Simulation summary

GAM predicts that Ba$_{4}$SrCaN$_{2}$Bi$_{2}$ [Cmmm, orthorhombic] has a volume of 34 Å³ per atom.

r2SCAN gives V$_{9}$W [P2$_{1}$/m, monoclinic] a calculated band gap of 0.0 eV.

MS1 gives a Ti$_{3}$CuGa$_{3}$(100) slab [C2/m, monoclinic] (9.8 Å film) a density of states within about 0.2 eV of the Fermi level of 0.890 states/eV per atom.

LDA gives an AlAsO$_{4}$(100) slab [Cmmm, orthorhombic] (15.0 Å film) (remark: doubtful: it includes the strain energy of another functional's geometry) a surface energy of 2.6 J/m².

r2SCAN gives a neutral S vacancy (site 1 of 10) in Hf2Zr2NbS10 [P3m1] (45-atom cell) a density of states within about 0.4 eV of the Fermi level of 0.331 states/eV per atom.

LDA predicts that a (311)-oriented film of YbAl$_{3}$ (about 8 Å thick, with Pb for the outermost Al) has a density of states within about 0.2 eV of the Fermi level of 0.553 states/eV per atom.

HSE06 predicts that a NiSnSb(0001) slab [R$\bar{3}$m, rhombohedral] (7.0 Å film) has a calculated band gap of 0.0 eV.

MACE-MPA-0 (machine-learned potential) gives a neutral vacant gallium site (site 7 of 7) in Ga$_{7}$P$_{3}$AsSb$_{3}$ [Cm, monoclinic] (42-atom cell, from the pure elements) a formation energy of 1.5 eV.

HSE06 predicts that Fe5As [Cmmm] (remark: doubtful: it includes the strain energy of another functional's geometry) has a formation energy of 0.1 eV per atom.

r2SCAN predicts that a lead atom occupying a silicon lattice site in stannite Cu$_{2}$HgSiTe$_{4}$ [I$\bar{4}$2m, tetragonal] (1 in 4) has a lattice constant a of 6.194 Å, a lattice constant c of 12.00 Å, a mean distance from the doped site to its 4 nearest neighbours of 2.880 Å and a change in volume per atom of 2.741 %.

HSE06 gives La3RuTe [C2/m] a density of states within about 0.2 eV of the Fermi level of 0.518 states/eV per atom.

DD-r2SCANH predicts that Al substituting for Nb in LaNbO4 [I41/a] (1 in 8) has a net spin moment of the cell of 2 μB and a largest spin moment on one atom of 0.430 μB.

PBEsol predicts that K$_{4}$ZnSb$_{2}$ [R$\bar{3}$m, rhombohedral] (remark: without LO-TO splitting) has a highest zone-center phonon frequency of 282 cm⁻¹.

r2SCAN predicts that a (001)-oriented film of CrAl$_{2}$ (about 12 Å thick, with Mg for the outermost Al) has a net magnetic moment of 1.0 μB per atom.

HISS gives a gallium atom occupying an iridium lattice site in Nb$_{3}$Ir [Pm$\bar{3}$n, cubic] (25% Ga) a density of states within about 0.4 eV of the Fermi level of 0.573 states/eV per atom.

PBEsol gives V$_{4}$Co$_{2}$Ni$_{3}$ [Fmm2, orthorhombic] a volume of 11 Å³ per atom.

HSE12 gives a two-dimensional crystal of Bi$_{5}$SbSe$_{3}$Te$_{6}$ [Cm, monoclinic] (2 layers) a calculated band gap of 1.0 eV.

r2SCAN predicts that an oxygen atom occupying a nitrogen lattice site (site 8 of 8) in InGaN$_{2}$ [Cm, monoclinic] (1 in 16) has a substitution energy of -1.6 eV.

r2SCAN predicts that an arsenic atom occupying a silicon lattice site in ZrCoSiGe [R3m, rhombohedral] (25% As) has a lattice constant a of 3.831 Å, a lattice constant c of 14.42 Å, a mean distance from the doped site to its 3 nearest neighbours of 2.337 Å and a change in volume per atom of 1.455 %.

optB88-vdW predicts that a neutral cobalt-on-nickel antisite (next to 8 Cu and 4 Ni) in CoNi$_{3}$Cu$_{4}$ [P$\bar{4}$m2, tetragonal] (32-atom cell) has a density of states within about 0.4 eV of the Fermi level of 1.075 states/eV per atom, a spin polarisation near the Fermi level of -58.84 %, a net spin moment of the cell of 12.2 μB and a largest spin moment on one atom of 1.550 μB.

PBEsol+DMFT predicts that a neutral Sn vacancy in MnSnSe4 [C2/m] (36-atom cell) has a largest lasting moment of a d shell in the paramagnet of 3.253 μB and a largest instantaneous moment of a d shell of 3.474 μB.

Experimentally, Na2CuC2O6 (P21/c) has a = 5.64, c = 6.18 Å (single crystal, single-crystal X-ray diffraction, on the paper's own axes). r2SCAN predicts that juangodoyite Na$_{2}$CuC$_{2}$O$_{6}$ has a lattice constant a of 5.636 Å, a lattice constant b of 8.074 Å and a lattice constant c of 6.151 Å.

r2SCAN predicts that AgNbO$_{3}$ [P2$_{1}$/c, monoclinic] (remark: doubtful) has a hole mass (harmonic mean over directions) of 2.133 m_e.

PBEsol gives a Ti$_{4}$Ru(10$\bar{1}$0) slab [R$\bar{3}$m, rhombohedral] (6.4 Å film) a work function of 3.6 eV.